{"formula": "In7Al", "sg": "P-6m2", "xc": "HSE06 hybrid DFT", "remark": "doubtful: it includes the strain energy of another functional's geometry", "heat of formation [eV/atom]": 0.08}
{"formula": "TiZnBi", "sg": "I4/mmm, tetragonal", "xc": "HSE06 hybrid DFT", "near-Fermi-level density of states (DOS, window half-width ≈ 0.2 eV) [states/eV per atom]": 0.414}
{"formula": "Pb3Zn2S5", "sg": "C2/m, monoclinic", "xc": "HSE06 hybrid DFT", "calculated Eg [eV]": 1.15}
{"formula": "hexagonal perovskite Ba5Ta4O15", "case": "under biaxial strain of +1% in the (0001) plane", "experiment": "unstrained Ba5Ta4O15 (P-3m1): band gap = 3.98 eV (powder, UV-vis diffuse reflectance)", "xc": "r²SCAN+SOC", "calculated Eg [eV]": 3.46}
{"formula": "CsRbH4As2", "sg": "Pm, monoclinic", "xc": "HSE06 hybrid DFT", "calculated Eg [eV]": 2.37}
{"formula": "MgInGaO4", "sg": "R3m, rhombohedral", "xc": "r2SCAN meta-GGA", "length of lattice vector a [angstrom]": 3.342, "unit-cell parameter c [angstrom]": 25.29, "calculated density [g/cm^3]": 5.555, "mean distance to the closest neighbouring atom [angstrom]": 1.986, "smallest first-neighbour distance of oxygen [angstrom]": 1.928, "maximum distance from O to its first-shell neighbors [angstrom]": 2.189}
{"formula": "MgLuScIn", "sg": "F-43m, cubic", "case": "at the lattice parameters of MgLaScIn", "xc": "rev-vdW-DF2", "near-Fermi-level density of states (DOS, window half-width ≈ 0.2 eV) [states/eV per atom]": 0.883, "average band velocity magnitude at EF [10⁵ m/s]": 3.112}
{"formula": "IrSF", "sg": "P3m1, trigonal", "xc": "rVV10", "heat of formation [eV/atom]": -0.93}